KCrF3 (C2/m): theory against experiment

Volume. Calculations give 14.56 Å³/atom with r2SCAN+U, 14.48 Å³/atom with DFT-r2SCAN, 15.24 Å³/atom with DFT-PBE and 15.45 Å³/atom with PET-OMat-S (machine-learned potential). Measurements give 14.55 Å³/atom (diffraction).

Néel temperature. Calculations give 76 K with r2SCAN+U. Measurements give 79.5 K (where incommensurate order sets in, from the heat capacity, on a polycrystal).